GGA-PBEsol run on GeSi7 (Cm), on the lattice of SnSi7 finished: mean nearest-neighbour distance = 2.399 Å, mean distance d_avg of the 4 nearest atoms from the Ge site = 2.438 Å
GGA-PBEsol run on TiNbSiGe (Pmmm, #47), ε_[001] = +2%, uniaxial finished: density of states N(E) averaged over approximately EF ± 0.2 eV = 0.570 states/eV per atom, E(ε) − E(0) = 2.703 meV per atom, applied uniaxial stress (σ > 0 for tension) = 2.844 GPa
PBE+D2 run on MgZnH2F2 (Cmmm, #65) (remark: doubtful: it includes the strain energy of another functional's geometry) finished: formation energy = -1.49 eV/atom
MACE-MPA-0 (machine-learned potential) run on CoPdNi2Ge4 (Pm, #6) finished: compression modulus = 126 GPa
DFT-LDA run on MnFe2Ni3 (P2/m), -1.5% biaxial strain in the (001) plane finished: density of states N(E) averaged over approximately EF ± 0.2 eV = 1.202 states/eV per atom, spin polarization P close to the Fermi level = 20.41 %, largest atomic spin magnetic moment = 2.207 μB
HSE06@PBE run on In3Se2S, freestanding sheet, both in-plane lattice constants changed by +1.5% (remark: doubtful) finished: valence band maximum below the vacuum level = 6.48 eV
PET-OMAD-S (machine-learned potential) run on Mg3Ir (P6_3/mmc, #194) finished: volume per atom = 17.0 Å3/atom [lab value: volume = 18.43 Å³/atom (diffraction)]
r2SCAN meta-GGA run on TiSiC2 (P3m1, #156), ε_[1-100] = +3%, uniaxial finished: calculated E_gap = 1.25 eV
r2SCAN meta-GGA run on scandium(III) telluride, freestanding sheet finished: calculated minimum direct band gap = 1.423 eV
vdW-DF-C09 run on CdCl2-type cobalt chloride finished: volume per atom = 18.4 Å3/atom [lab value: volume = 21.09 Å³/atom (diffraction)]
r2SCAN+rVV10 run on WMoN2 (Pmm2, #25), ε_[010] = -0.75%, uniaxial finished: density of states N(E) averaged over approximately EF ± 0.2 eV = 0.509 states/eV per atom, avg. Fermi velocity vF = 5.476 10⁵ m/s, E(ε) − E(0) = 1.081 meV per atom, applied uniaxial stress (σ > 0 for tension) = -4.561 GPa
GGA-PBE run on NbZr2TiSi4 (Pm, #6) finished: ρ = 5.495 g cm⁻³, mean nearest-neighbour distance = 2.550 Å, a-axis lattice constant = 5.189 Å, b = 3.744 Å, c = 6.774 Å, angle β between the conventional lattice vectors a and c = 90.06 degrees
r2SCAN meta-GGA run on Sc2NbSbO8 (Cm, #8) finished: mean distance d_avg of the 6 nearest atoms from the Sc site = 2.122 Å
r2SCAN meta-GGA run on PbOsPAs (P3m1) finished: density of states N(E) averaged over approximately EF ± 0.2 eV = 0.629 states/eV per atom, avg. Fermi velocity vF = 4.580 10⁵ m/s
HSE06@PBE run on Ru2GeSi (P2_1, #4), +1.6% strain along the [010] axis, no transverse cell relaxation (remark: doubtful: the step to a band edge, which was taken from another method's bands, may not hold here) finished: calculated E_gap = 0.20 eV [lab value: unstrained RuSi0.5Ge0.5 (alloy, P213): band gap = 0.2 eV (electrical transport)]
SevenNet-0 (machine-learned potential) run on cubic sodium selenoantimonate (I-43m, #217), -1.2% equibiaxial strain in (001) finished: E(ε) − E(0) = 0.788 meV per atom, average in-plane stress (σxx + σyy)/2 (tensile > 0) = -0.397 GPa